DFT results

tetragonal CuBi₂O₄ [P4/ncc, no. 130]; r2SCAN+U; calculated minimum vertical gap between the valence and conduction bands: 1.93 eV
monoclinic BaS₂ [C2/c, no. 15]; HSE06; calculated energy gap: 2.60 eV [lab value: BaS2 (C2/c): optical gap 2.7 eV (give or take 0.1, taken as an indirect gap, at room temperature, from a Tauc plot of transmittance, on a polycrystalline film)]